First-principles data

## Cd₂₆IKSe₂₆ in F4̄3m, no. 216
HSEsol results
volume: 28.7 Å³ per atom

## Al₃MgZr₁₂ in Im3̄m, no. 229
DFT-r2SCAN results
volume: 21.3 Å³ per atom

## Cu₆O₈Pt in P1̄, no. 2
DFT-r2SCAN results
volume: 10.8 Å³ per atom

## Ni₇P₂Ta in I4/mmm, no. 139
DFT-r2SCAN results
volume: 11.9 Å³ per atom

## Mn₂O₄SeSr₂ in Pnma, no. 62
DFT-HSE06 results
volume: 17.1 Å³ per atom

## FeGeMn in P3̄m1, no. 164
DFT-r2SCAN results
volume: 13.1 Å³ per atom

## Pd₂₃Rh₄Y₉ in P4/mmm, no. 123
DFT-r2SCAN results
volume: 17.0 Å³ per atom

## RuIrTe4 in P21/c
r2SCAN+rVV10 results
volume: 22.2 Å³ per atom

## C₂Pt₂Ti₃ in P3̄m1, no. 164
DFT-r2SCAN results
volume: 12.6 Å³ per atom

## Ca₁₂Ir₁₁Tc in P3̄1m, no. 162
DFT-r2SCAN results
volume: 24.4 Å³ per atom

## NdTe₂ in P4/nmm, no. 129
r2SCAN+rVV10 results
volume: 30.6 Å³ per atom
expt.: volume = 29.30 Å³/atom (diffraction)

## Bi₂Ir₃Pt₂Sb₄ in P3̄m1, no. 164
r2SCAN+D4 results
volume: 21.6 Å³ per atom

## OS₂Y₂ in Pnma, no. 62
DFT-r2SCAN results
volume: 19.5 Å³ per atom
expt.: OS2Y2 (P21/c): volume = 19.20 Å³/atom (293 K, diffraction)

## AsTa₂W₂ in P4/nmm, no. 129
DFT-r2SCAN results
volume: 16.9 Å³ per atom

## GaAlO3 in P2/c
PBE0 results
volume: 9.0 Å³ per atom

## RbSeTe₂ in R3m, no. 160
r2SCAN+rVV10 results
volume: 35.2 Å³ per atom